KTlO2 (space group P-3m1) by SevenNet-0 (machine-learned potential) => minimum optical phonon frequency ω$_{min}$ at the Γ point (imaginary modes negative) 55.61 cm⁻¹
rubidium tantalate (space group Cmmm) by SevenNet-0+D3(BJ) (machine-learned potential) => minimum optical phonon frequency ω$_{min}$ at the Γ point (imaginary modes negative) 43.48 cm⁻¹
MoBaS$_4$ (space group I4$_1$/a) by DFT (r2SCAN) => theoretical density 3.496 g/cm3, mean nearest-neighbour distance 2.364 angstrom, unit-cell edge length a 6.484 angstrom, c-axis length 16.34 angstrom, average distance from the S site to its first coordination shell 2.188 angstrom
PtHfSe$_2$Te$_2$ (space group Pm) by r2SCAN+D3(BJ) => calculated energy band gap 0.00 eV
Sc$_2$CuAgSe$_4$ (space group I-42m), +0.75% uniaxial strain parallel to [001] by hybrid DFT (HSE06) => calculated minimum direct band gap 2.348 eV
TiZrAs$_2$O (space group C2/m) by SevenNet-0 (machine-learned potential) (remark: without LO-TO splitting) => top zone-centre optical mode 569 cm⁻¹
Hf2ZrCuN (space group P4/mmm), on the lattice of Hf2ZrAgN by DFT (LDA) => electronic density of states near the Fermi level (within about 0.2 eV) 0.482 states/eV per atom
In$_4$CdSb$_4$S (space group R3m) by PET-OMAD-S (machine-learned potential) => volume 32.8 Å^3/atom
Ti3S2Te4 (space group P3m1) by DFT (LDA) => electronic density of states near the Fermi level (within about 0.2 eV) 0.462 states/eV per atom
LiTlMoF6 (space group P312) by r2SCAN+rVV10 => net magnetization 0.22 μ_B/atom
AlAuSe$_2$ (space group R-3m) by hybrid DFT (HSE06) => calculated energy band gap 1.97 eV
In$_5$NSb$_4$ (space group I-4) by DFT-PBEsol => minimum optical phonon frequency ω$_{min}$ at the Γ point (imaginary modes negative) 43.56 cm⁻¹
ZrTaNb2 (space group Fm-3m) by RPA@r2SCAN => formation energy from the elements 0.09 eV/atom
AgAu$_2$CdBa (space group F222) by HISS => volume 25.3 Å^3/atom
Ga$_3$AgAs$_2$Se$_2$ (space group P-4m2) by r2SCAN+D3(BJ)-ATM => calculated minimum direct band gap 0.501 eV
Hf3RhCu2 (space group P4/mmm) by r2SCAN+SOC => electronic density of states near the Fermi level (within about 0.2 eV) 1.004 states/eV per atom
LaGaSiN (space group P4/nmm) by PET-OMat-S (machine-learned potential) => formation energy from the elements -0.69 eV/atom
Cd$_2$ZnMgTe$_4$ (space group Cm) by DFT-PBEsol => conduction-band effective mass 0.09 m_0
Bi$_3$SbSe$_2$Te$_4$ (space group R3m), -1.5% uniaxial strain parallel to [1-100] by GFN1-xTB (tight binding) => elastic strain energy 0.906 meV atom⁻¹, applied uniaxial stress (σ > 0 for tension) -0.670 GPa
Bi$_3$Cs$_3$Te$_2$SSe$_3$ (space group Cm) by HISS => conduction-band effective mass 0.22 m_0
ZnRh$_5$ (space group P4/mmm), +1.6% equibiaxial strain in (001) by DFT-PBEsol => electronic density of states near the Fermi level (within about 0.2 eV) 1.281 states/eV per atom, elastic strain energy 7.693 meV atom⁻¹, average in-plane stress (tensile positive) 5.208 GPa
H$_2$P$_2$ZrO$_6$ (space group P-3m1) by rVV10 => volume 12.8 Å^3/atom; vs measured: volume 12.89 Å³/atom (diffraction)
GaNi$_2$Nb (space group P4/mmm) by PBEsol+DMFT => largest long-lived d-shell local moment in the paramagnetic state 0.118 μB, max. instantaneous d moment 1.738 μB, quasiparticle mass enhancement 1/Z 1.263
AuPd2Sn (space group P4/mmm) by N12 (remark: doubtful: it relaxed to a cell whose proportions differ from the given one's by over 8%) => volume 16.7 Å^3/atom
Ta8In (space group I4/mmm) by PET-OMat-S (machine-learned potential) (remark: without LO-TO splitting) => top zone-centre optical mode 168 cm⁻¹
Al$_4$P$_3$Sb (space group Amm2), +1% uniaxial strain parallel to [100] by DFT-PBEsol => calculated minimum direct band gap 0.504 eV
Mo$_5$WC$_6$ (space group P-6m2) by DFT-PBEsol => volume 10.2 Å^3/atom
Na2FeBr4 (space group Cmmm) by PBEsol+SOC => electronic density of states near the Fermi level (within about 0.4 eV) 0.470 states/eV per atom, maximum site-projected spin moment 3.488 μB, max. abs. orbital moment on a single atom 0.145 μB
InTiAg$_2$O$_4$ (space group C2/m) by DFT-PBEsol (remark: not the ground state) => average of the 6 shortest interatomic distances from the Ti site 2.053 angstrom
PbBrI (space group P2$_1$/m), +2% equibiaxial strain in (100), other strain components zero by r2SCAN+rVV10 => elastic strain energy 3.436 meV atom⁻¹, average in-plane stress (tensile positive) 0.669 GPa
HgSb$_2$Se$_2$Cl$_2$ (space group C2/m), +2.4% equibiaxial strain in (001), other strain components zero by DFT (r2SCAN) => mean nearest-neighbour distance 2.802 angstrom, min. Se–1NN distance 2.633 angstrom, distance from Se to its farthest first-shell neighbor 2.812 angstrom
NbTiPd2Cu2Al2 (space group P-4m2) by DFT-PBEsol => electronic density of states near the Fermi level (within about 0.2 eV) 0.338 states/eV per atom